Crystal, Space group, Case, Theory, Formation enthalpy [eV/atom], experiment
Ca(SeCN)2, C2/c, -, hybrid DFT (HSE06), -0.27, -
La2Sb, I4/mmm, -, DFT (r2SCAN), -1.08, "formation enthalpy -293.8 kJ/mol (300 K, direct-reaction isoperibol calorimetry)"
Ga4SnSb2Se, I-42m, -, DFT (r2SCAN), -0.24, -
FeIrSb4C6O6F26, P1, -, r2SCAN+rVV10, -1.90, -
Bi2AsS2, P-1, -, rev-vdW-DF2, -0.09, -
Ti27C27H, P3m1, spin polarization neglected, DFT (r2SCAN), -0.94, -
BeAl2SiN4, I-42m, -, r2SCAN+rVV10, -1.52, -
AgAlSeS, Cc, -, r2SCANh, -0.87, -